## O<sub>7</sub>Sb<sub>2</sub>Si<sub>2</sub> (space group P-3m1)
HSE06 results
calculated E<sub>g</sub>: 4.50 eV

## MgO<sub>6</sub>Pt<sub>3</sub> (space group Cmmm)
HSE06 results
calculated E<sub>g</sub>: 1.35 eV

## Au<sub>2</sub>O<sub>4</sub>S (space group I4<sub>1</sub>/a)
G0W0 with spin-orbit coupling results
calculated E<sub>g</sub>: 3.64 eV

## Al<sub>2</sub>HfMgN<sub>4</sub> (space group R3m)
r2SCAN results
calculated E<sub>g</sub>: 2.35 eV

## AsLi<sub>5</sub>O<sub>5</sub> (space group C2/m)
DD-r2SCANH with spin-orbit coupling results
calculated E<sub>g</sub>: 6.48 eV

## Nd<sub>3</sub>O<sub>7</sub>Ta (space group Cmcm)
r2SCAN results
remark: 4f levels left out
calculated E<sub>g</sub>: 3.94 eV

## HfTiO4 (space group P2/c)
HSE06 results
calculated E<sub>g</sub>: 4.81 eV
observed: HfTiO4 (orthorhombic, Pbcn): optical gap 3.42 eV (film, as deposited, indirect allowed transition, XPS Hf:Ti 0.48:0.52, optical absorption)

## BaCd<sub>2</sub>Sn<sub>2</sub> (space group I4/mmm)
r2SCAN results
calculated E<sub>g</sub>: 0.00 eV

## O<sub>6</sub>RhSr<sub>3</sub>Y (space group R-3c)
HSE06 results
calculated E<sub>g</sub>: 4.08 eV

## NaCaSbO4 (space group Pmc21)
HSE06 results
calculated E<sub>g</sub>: 3.96 eV

## ScVC2 (space group P63/mmc)
r2SCAN results
calculated E<sub>g</sub>: 0.00 eV

## arsenopyrite-type AsFeTe
HSE06 results
calculated E<sub>g</sub>: 1.54 eV

## Au<sub>3</sub>HgLu<sub>2</sub> (space group P4mm)
r2SCAN results
calculated E<sub>g</sub>: 0.00 eV

## Ba2B3S6I (space group R32)
HSE06 results
calculated E<sub>g</sub>: 4.01 eV

## C<sub>2</sub>N<sub>2</sub>Se<sub>2</sub>Sr (space group C2/c)
HSE06 results
calculated E<sub>g</sub>: 4.43 eV

## A-type Pr2O3 (space group P-3m1)
HSE06 results
remark: 4f levels left out
calculated E<sub>g</sub>: 5.18 eV
observed: optical gap 3.9 eV (at an unstated temperature, on a single crystal)